Computed values

monoclinic gold gallium sulfide (AuGaS2) (#9) by r2SCAN meta-GGA => conduction-band density-of-states effective mass 0.67 mₑ, N_c at 300 K 1.4e+19 cm⁻³, energy separation between the two lowest conduction bands 0.00 eV, m_h 0.47 mₑ, hole DOS mass m_dh 0.61 mₑ, effective density of states in the valence band at 300 K 1.2e+19 cm⁻³
CsSn2Br5 (I4/mcm) by HSE06 hybrid DFT => computed band-gap energy 3.09 eV; vs experimental value: optical gap 3.3 eV (powder, diffuse reflectance)
cubic scandium monoxide (ScO) (#225) by r2SCAN meta-GGA => mean interband ε″ (800–2500 nm) 2.8
monoclinic CaGeSi (#10) by r2SCAN meta-GGA => CIE 1976 lightness 73, CIELAB a* -1, color parameter b* -5, C* (CIELAB color) 6
monoclinic rubidium aluminum phosphide (Rb6AlP3) (#11) by r2SCAN+rVV10 => conduction-band density-of-states effective mass 0.28 mₑ, N_c at 300 K 3.8e+18 cm⁻³, energy separation between the two lowest conduction bands 0.75 eV, m_h 2.0 mₑ, hole DOS mass m_dh 1.9 mₑ, effective density of states in the valence band at 300 K 6.3e+19 cm⁻³
tetragonal MoRu4Ga3 intermetallic (#139) by r2SCAN meta-GGA => N(E_F) 0.27 per eV per atom
monoclinic NiRhPt intermetallic (#8) by r2SCAN meta-GGA => logarithmic volume derivative of the magnetic moment 2.32, bulk modulus under hydrostatic loading 235 GPa
cubic neptunium hexaboride (NpB6) (#221) by r2SCAN meta-GGA => spectral reflectance R(λ) at 450 nm 30 %, spectral reflectance R(λ) at 550 nm 41 %, spectral reflectance R(λ) at 633 nm 45 %, spectral reflectance R(λ) at 650 nm 46 %